Calculated properties

## 2H-WSSe
HSEsol results
calculated band gap: 1.4 eV
measured: WSSe (P3m1): optical gap 1.89 eV (film, 1 layer, 4 K, reflectance contrast and photoluminescence)